DFT results

According to PBE+D3, Ga$_{2}$MgN$_{4}$Sn [Pm, #6] (remark: doubtful: the cell isn't fully relaxed) has a volume per atom of 13.0 Å³ per atom. At the PBE+D3(BJ) level, Se$_{2}$Ta [C2/m, #12] shows a volume per atom of 20.9 Å³ per atom. When Se2Ta (P63/mmc) is measured, the volume is 21.58 Å³/atom (diffraction).